We ran HSE06 on half-Heusler titanium nickel stannide in F-43m and found that its calculated lowest direct bandgap is 1.60 eV and its ρ is 7.34 g/cc. In the lab, TiNiSn (F-43m) shows a density of 7.14 g/cm³ (AgAsMg type, powder, X-ray density). When rhombohedral HgO2Sr in R-3m is calculated with r²SCANh, the calculated lowest direct bandgap is 4.04 eV, the calculated SOC-corrected band gap is 3.72 eV, the ρ is 6.61 g/cc and the ΔE vs. competing phases is -163 meV atom⁻¹. When hexagonal La3LiS7Si in P6_3 is calculated with HSE06, the calculated lowest direct bandgap is 2.92 eV, the ρ is 4.19 g/cc and the ΔE vs. competing phases is -29 meV atom⁻¹. In experiments on La3LiS7Si (P63), the density is 4.218 g/cm³ (hexagonal, calculated from lattice parameters). We ran r²SCAN on hexagonal Cs2O4Os in P6_3/mcm and found that its calculated lowest direct bandgap is 1.11 eV. We ran HSE06 on orthorhombic holmium scandium oxide in Cmcm (remark: 4f levels left out) and found that its calculated lowest direct bandgap is 4.19 eV. In the lab, HoScO3 (Pnma) shows a band gap of 5.95 eV (film, ellipsometry). We ran HSE06 on triclinic B2HLiO5Zn in P1 and found that its calculated lowest direct bandgap is 6.24 eV, its ρ is 2.85 g/cc and its ΔE vs. competing phases is 24 meV atom⁻¹. When half-Heusler BiLiMg is calculated with GGA-PBE, the calculated lowest direct bandgap is 0.42 eV. Measurements on it find a band gap of 0.4 eV (antifluorite type). We ran r²SCAN on orthorhombic FeISe in I2_12_12_1 and found that its calculated lowest direct bandgap is 0.99 eV. When BaSrF4 in I41/amd is calculated with HSE06, the calculated lowest direct bandgap is 8.92 eV. When MnMo2Cl12 in R-3 is calculated with r²SCAN+U+rVV10, the calculated lowest direct bandgap is 0.78 eV. When orthorhombic antimony oxysulfide in Pccn is calculated with HSE06, the calculated lowest direct bandgap is 2.55 eV. When monoclinic NaSbSe2 in C2/c is calculated with HSE06, the calculated lowest direct bandgap is 1.15 eV. In experiments on NaSbSe2 (Fm-3m), the band gap is 1.3 eV (298 K, approximate). We ran HSE06 on monoclinic Ba2O6PbPo in C2/m and found that its calculated lowest direct bandgap is 2.11 eV, its ρ is 8.08 g/cc and its ΔE vs. competing phases is -5 meV atom⁻¹. We ran HSE06 on tetragonal AsCu2LiSe4 in I-4 and found that its calculated lowest direct bandgap is 0.76 eV. When MnFe2O4 in Cmcm is calculated with r²SCAN+U+rVV10, the calculated lowest direct bandgap is 1.47 eV. We ran HSEsol on cubic LaSe2Tl in Fm-3m and found that its calculated lowest direct bandgap is 1.62 eV and its ρ is 8.16 g/cc.